Computed values

- RbVOF4 (#62): PBE+U largest local magnetic moment (spin contribution) 0.000 μ_B
- platinum silicide (#62), in the NiSi lattice: DFT-PBE mean nearest-neighbour (NN) spacing 2.327 Å, mean bond length between the Pt site and its 10 nearest neighbours 2.496 Å
- SnGeSi2O8 (#47): rigid-ion Morse (force field) volume 9.5 Å3/atom
- NbSSe (#187), P-6m2-type order, 5% pairs of dissimilar atoms: DFT (LDA) (remark: doubtful: it includes the strain energy of another functional's geometry) heat of formation -1.07 eV per atom
- HfGeSi2O8 (I-4m2), on the lattice of HfSnSi2O8: LAK calculated minimum direct energy gap 1.545 eV
- hcp scandium: PW91 volume 24.4 Å3/atom; vs experiment: volume 25.00 Å³/atom (diffraction)
- pre-perovskite PTO, biaxially strained by +3% in the (001) plane, cell otherwise fixed: CHGNet 0.3.0 (machine-learned potential) strain-induced change in total energy 5.331 meV/atom, average in-plane stress (σxx + σyy)/2 (tensile > 0) 1.618 GPa
- Cu2CoMnO4 (#119), +1% equibiaxial strain in (001): DFT-PBEsol volume 9.4 Å3/atom
- platinum dialuminide (#139), biaxially strained by -3% in the (001) plane, cell otherwise fixed: DFT-r2SCAN (remark: without LO-TO splitting) top zone-centre optical mode 459 cm^-1
- Co2Ni2Cu4Al7 (#156), -1.2% equibiaxial strain in (0001): DFT-PBE lattice parameter a 4.002 Å, unit-cell parameter c 15.09 Å, mass per unit volume 5.381 g/cc, mean nearest-neighbour (NN) spacing 2.438 Å, shortest Al nearest-neighbour distance 2.401 Å, maximum distance from Al to its first-shell neighbors 2.957 Å
- CuVOSe (#25): DFT-PBEsol heat of formation -0.88 eV per atom
- LiCuB2C2 (#44): PET-OMAD-S (machine-learned potential) bulk modulus K 162 GPa
- InGaSe2 (P-6m2), -0.8% biaxial strain in the (0001) plane: PET-OMAD-S+D3(BJ) (machine-learned potential) strain-induced change in total energy 0.987 meV/atom, average in-plane stress (σxx + σyy)/2 (tensile > 0) -0.802 GPa
- CaFCl (P63/mmc), +2% biaxial strain in the (11-20) plane: PET-OMAD-S (machine-learned potential) volume 18.0 Å3/atom; vs experiment: unstrained CaFCl (P4/nmm): volume 17.23 Å³/atom (diffraction)
- GeMgO2 (#11): PBE+D3(BJ) conduction-band effective mass 0.82 m0
- SnGeBi2Te5 (R3m), +4.5% shear strain between [1-100] and [0001]: optB88-vdW (remark: doubtful: the k-points may have missed a band edge, or a crossing of bands) calculated energy gap 0.31 eV
- L10 MnGa (#123), at a pressure of 3 GPa: PW91 electronic density of states near the Fermi level (within about 0.2 eV) 0.460 states/eV per atom, mean Fermi velocity ⟨vF⟩ 5.233 10⁵ m/s, spin polarization near the Fermi level -26.00 %, largest local magnetic moment (spin contribution) 2.495 μ_B
- InAlPAs (#25), +5.4% shear deformation between [100] and [010]: r2SCAN0 calculated minimum direct energy gap 2.441 eV
- SiSb (#187): DFT-PBEsol mass per unit volume 5.854 g/cc, mean nearest-neighbour (NN) spacing 3.078 Å, lattice parameter a 3.141 Å, unit-cell parameter c 4.974 Å, mean bond length between the Si site and its 12 nearest neighbours 3.110 Å
- Cd6S5Se (#156), +0.8% equibiaxial strain in (10-10): GLLB-SC conduction-band effective mass 0.16 m0
- BaSrZr2O6 (R3m), +2.25% biaxial strain in the (0001) plane: rigid-ion Morse (force field) (remark: doubtful) volume 15.0 Å3/atom
- PbSnAs2 (R3m): PBEsol+D3 (remark: doubtful: it includes the strain energy of another functional's geometry) heat of formation 0.11 eV per atom
- rock salt titanium monocarbide: MS2 volume 10.1 Å3/atom; vs experiment: volume 10.13 Å³/atom (diffraction)
- YInGa2O6 (#164): DFT-PBE conduction-band effective mass 0.30 m0
- FeCoTe2 (#44), biaxially strained by +2.4% in the (001) plane, cell otherwise fixed: DFT-PBEsol electronic density of states near the Fermi level (within about 0.2 eV) 0.985 states/eV per atom, spin polarization near the Fermi level -10.24 %, largest local magnetic moment (spin contribution) 1.863 μ_B, strain-induced change in total energy 15.12 meV/atom, average in-plane stress (σxx + σyy)/2 (tensile > 0) 5.361 GPa
- Co7Cu3 (#38), -2% uniaxial strain parallel to [010]: DFT-PBEsol magnetization M 1.10 μB/atom
- MoCoSi4 (R-3m): PET-OMat-S (machine-learned potential) lowest q = 0 optical phonon frequency ν_opt (minus sign if imaginary) 144.9 cm^-1
- tin(IV) sulfide (#227), +2.25% equibiaxial strain in (001): DFT-PBE mass per unit volume 4.046 g/cc, mean nearest-neighbour (NN) spacing 2.583 Å, shortest Sn nearest-neighbour distance 2.583 Å, maximum distance from Sn to its first-shell neighbors 2.627 Å, ε⊥ (normal to the (001) plane) -2.055 %; vs experiment: unstrained SnS2 (berndtite, P-3m1): density 4.5 g/cm³ (synthetic)
- PbTaCSn (#25): PW91 calculated energy gap 0.00 eV
- gallium(III) arsenide (#205), in the InAs lattice: GFN1-xTB (tight binding) bulk modulus K 36 GPa; vs experiment: unstrained GaAs (F-43m): bulk modulus 76 GPa (polycrystal, 298 K)
- RbMnVO4 (#148): DFT-r2SCAN magnetization M 0.00 μB/atom
- hafnium ditelluride (#164), +1.2% uniaxial strain parallel to [0001]: PBE+D3(BJ) volume 28.8 Å3/atom